Calculated properties

- Co3Ni3Cd2N2 (Pmmm): r2SCAN (remark: doubtful: it includes the strain energy of another functional's geometry) formation energy from the elements -0.01 eV atom⁻¹
- Sn<sub>7</sub>ZnO<sub>8</sub> (Cm), 2D sheet, 1 layer: HSE06@PBE (remark: doubtful) conduction band minimum below the vacuum level 2.43 eV
- KH<sub>2</sub>OBr<sub>3</sub> (Pc), neutral Br vacancy (VBr) (site 3 of 3), 28-atom cell: PBEsol net magnetic moment of the simulation cell (spin only) 1 Bohr magnetons, highest spin moment of any atom 0.356 Bohr magnetons
- tungstenite (tungsten disulfide) (P6<sub>3</sub>/mmc), 2D sheet, 5 layers: r2SCAN IP 5.31 eV [measured: WS2 (R3m): ionisation energy 5.74 eV (film, 1 layer)]
- W2MoS3Se3 (Cm): optB88-vdW (remark: doubtful: it includes the strain energy of another functional's geometry) formation energy from the elements -0.78 eV atom⁻¹
- TaW2MoSe8 (Pmm2), neutral W vacancy (site 2 of 2), 24-atom cell: PBE+D3(BJ) electronic DOS in a window of about ±0.4 eV centered on the Fermi energy 0.585 states/eV per atom
- PtPdSi<sub>2</sub> (Pmc2<sub>1</sub>), (0 1 0) facet, 18.2 Å film: PBE electronic DOS in a window of about ±0.2 eV centered on the Fermi energy 0.422 states/eV per atom
- Na<sub>2</sub>ClBr (R-3m), neutral Na on the Br site (NaBr), 28-atom cell, from the pure elements: r²SCAN+rVV10 E<sub>f</sub> 5.97 eV